DFT results

SCAN run on tetragonal PtZnSeTe (space group P4/mmm) finished: average DOS within approximately ±0.2 eV of the Fermi level = 0.297 states/eV per atom, ⟨v_F⟩ = 10.97 10⁵ m/s
PBE run on ScTaSb2Cl2 (space group P2/m) finished: average DOS within approximately ±0.2 eV of the Fermi level = 0.488 states/eV per atom
r2SCAN run on orthorhombic Ag6AlBi (space group Pmm2), ε = +1.5% along [010], all other strain components zero finished: average DOS within approximately ±0.2 eV of the Fermi level = 0.276 states/eV per atom
WC run on hcp Sc (space group P63/mmc) finished: average DOS within approximately ±0.2 eV of the Fermi level = 1.948 states/eV per atom, ⟨v_F⟩ = 2.350 10⁵ m/s
LDA run on CuAlO2 (space group P4mm) finished: average DOS within approximately ±0.2 eV of the Fermi level = 0.282 states/eV per atom, ⟨v_F⟩ = 1.694 10⁵ m/s
PBEsol run on Sn2N2S (space group Immm) (remark: doubtful) finished: average DOS within approximately ±0.2 eV of the Fermi level = 0.010 states/eV per atom
PBEsol run on L12 Ni3Fe finished: average DOS within approximately ±0.2 eV of the Fermi level = 0.740 states/eV per atom, ⟨v_F⟩ = 2.979 10⁵ m/s, degree of spin polarisation around E_F = -57.23 %, Voigt–Reuss–Hill shear modulus = 108.7 GPa, Young's modulus (Voigt–Reuss–Hill average) = 281.0 GPa, elastic modulus C11 = 317.3 GPa; vs lab value: C11 = 250.8 GPa (rectangular parallelepiped resonance)
LDA run on rhombohedral HgSiSb2 (space group R3m) finished: average DOS within approximately ±0.2 eV of the Fermi level = 0.351 states/eV per atom
r2SCAN run on orthorhombic Li2NiAs2 (space group Cmcm) finished: average DOS within approximately ±0.2 eV of the Fermi level = 0.226 states/eV per atom
LDA run on rock-salt GaAs (space group Fm-3m) finished: average DOS within approximately ±0.2 eV of the Fermi level = 0.535 states/eV per atom, ⟨v_F⟩ = 9.790 10⁵ m/s, relative energy vs. the sphalerite-type polymorph = 253.8 meV atom⁻¹
LDA (VWN) run on rhombohedral ZrTaCSi (space group R3m) finished: average DOS within approximately ±0.2 eV of the Fermi level = 0.646 states/eV per atom, ⟨v_F⟩ = 4.019 10⁵ m/s
PBEsol run on tetragonal Ca2BiTaO6 (space group P4/mmm), same cell size and shape as Sr2BiTaO6 finished: average DOS within approximately ±0.2 eV of the Fermi level = 0.089 states/eV per atom
PW91 run on PbSiAs2 (space group R3m) finished: average DOS within approximately ±0.2 eV of the Fermi level = 0.456 states/eV per atom, ⟨v_F⟩ = 6.750 10⁵ m/s
r2SCAN run on AuCu3-type ScIn3 (space group Pm-3m) (remark: doubtful) finished: average DOS within approximately ±0.2 eV of the Fermi level = 0.487 states/eV per atom, ⟨v_F⟩ = 6.067 10⁵ m/s
PBE+D3(BJ) run on ZrMoS4 (space group P-6m2), +0.75% uniaxial strain along [11-20] (remark: doubtful) finished: average DOS within approximately ±0.2 eV of the Fermi level = 0.170 states/eV per atom
PBEsol run on trigonal CdSnP2 (space group P3m1), +0.5% [11-20] uniaxial strain finished: average DOS within approximately ±0.2 eV of the Fermi level = 0.164 states/eV per atom, ⟨v_F⟩ = 2.925 10⁵ m/s, strain-induced change in total energy = 0.075 meV atom⁻¹, uniaxial stress (tension positive) = 0.253 GPa
LAK run on tetragonal Hf2PtZn (space group P4mm) finished: average DOS within approximately ±0.2 eV of the Fermi level = 0.515 states/eV per atom, ⟨v_F⟩ = 4.191 10⁵ m/s
r2SCAN run on monoclinic MoIrGe2 (space group P2_1), ε_biax = -2.4% in the (001) plane finished: average DOS within approximately ±0.2 eV of the Fermi level = 0.552 states/eV per atom
PBEsol run on orthorhombic NbRh (space group Pmma), [010], [100] shear strain component = +4.5% finished: average DOS within approximately ±0.2 eV of the Fermi level = 1.017 states/eV per atom, ⟨v_F⟩ = 3.961 10⁵ m/s, strain-induced change in total energy = 6.320 meV atom⁻¹, shearing stress = 3.055 GPa
LDA run on trigonal Si2C (space group P-3m1) finished: average DOS within approximately ±0.2 eV of the Fermi level = 0.184 states/eV per atom
TPSS run on cubic YTiO3 (space group Pm-3m), same cell size and shape as YAlO3 finished: average DOS within approximately ±0.2 eV of the Fermi level = 0.310 states/eV per atom
SCAN run on cubic TiAgGa2 (space group Fm-3m) finished: average DOS within approximately ±0.2 eV of the Fermi level = 0.561 states/eV per atom, ⟨v_F⟩ = 4.627 10⁵ m/s, degree of spin polarisation around E_F = 35.33 %, largest atomic spin magnetic moment = 0.961 Bohr magnetons
AM05 run on trigonal CaCuAlSb2 (space group P3m1) finished: average DOS within approximately ±0.2 eV of the Fermi level = 0.107 states/eV per atom
PBEsol run on cubic MgAgZn2 (space group Fm-3m), 8 GPa finished: average DOS within approximately ±0.2 eV of the Fermi level = 0.212 states/eV per atom, ⟨v_F⟩ = 12.93 10⁵ m/s
PW91 run on tetragonal Cd2HgBr3I3 (space group I-4m2), 0.5 GPa (remark: doubtful) finished: average DOS within approximately ±0.2 eV of the Fermi level = 0.038 states/eV per atom
LDA run on Sc2MnS4Cl2 (space group I4/mmm), +0.75% shear strain between [110] and [001] finished: average DOS within approximately ±0.2 eV of the Fermi level = 0.513 states/eV per atom, largest atomic spin magnetic moment = 3.641 Bohr magnetons, strain-induced change in total energy = -6.193 meV atom⁻¹, shearing stress = -0.221 GPa
PBE run on orthorhombic Ni4AuCuSn2 (space group Amm2) finished: average DOS within approximately ±0.2 eV of the Fermi level = 0.585 states/eV per atom
WC run on delta-TiH2 (space group Fm-3m), ε_biax = -1.5% in the (110) plane finished: average DOS within approximately ±0.2 eV of the Fermi level = 0.503 states/eV per atom, ⟨v_F⟩ = 1.969 10⁵ m/s
LDA run on orthorhombic PbSnPF (space group Amm2), 1 GPa finished: average DOS within approximately ±0.2 eV of the Fermi level = 0.255 states/eV per atom, ⟨v_F⟩ = 5.550 10⁵ m/s
PBEsol run on tetragonal TbTe2 (space group P4/nmm), ε_biax = +2.25% in the (001) plane finished: average DOS within approximately ±0.2 eV of the Fermi level = 2.748 states/eV per atom, degree of spin polarisation around E_F = -93.06 %, largest atomic spin magnetic moment = 5.666 Bohr magnetons, mean biaxial stress (tension positive) = 2.790 GPa
PBEsol run on monoclinic Ag3Cu3Sn2 (space group Pm) finished: average DOS within approximately ±0.2 eV of the Fermi level = 0.252 states/eV per atom
WC run on tetragonal MnNi2 (space group I4/mmm), same cell size and shape as VNi2 finished: average DOS within approximately ±0.2 eV of the Fermi level = 1.450 states/eV per atom, ⟨v_F⟩ = 2.204 10⁵ m/s, degree of spin polarisation around E_F = 47.82 %, largest atomic spin magnetic moment = 2.726 Bohr magnetons